Crystal; Symmetry; Theory; Volume [Å³ per atom]; measured
CsOsTeO6; P2/c; r2SCAN+rVV10; 15; -
Na2IrO4; C2/c; r2SCAN meta-GGA; 13; -
LaP3O9; C2221; r2SCAN meta-GGA; 14; volume 13.90 Å³/atom (diffraction)
RhIn2; P4/mmm; r2SCAN meta-GGA; 21; -
HfGeO4; I41/a; r2SCAN meta-GGA; 10; volume 10.34 Å³/atom (diffraction)
CaEuP2; P-62m; r2SCAN+rVV10; 25; -
VOBrF; P4mm, tetragonal; r2SCAN+U; 19; -
double perovskite Ba2YBiO6; Fm-3m; r2SCAN meta-GGA; 16; volume 15.73 Å³/atom (diffraction)
Sc2InCl4F3; P2/m; r2SCAN+rVV10; 23; -
IrLi; P-6m2, hexagonal; r2SCAN meta-GGA; 13; volume 13.36 Å³/atom (diffraction)
ThCrO3; Pnma, orthorhombic; r2SCAN+U; 13; -
RhCr3Cd2Se8; C2/c, monoclinic; r2SCAN meta-GGA; 22; -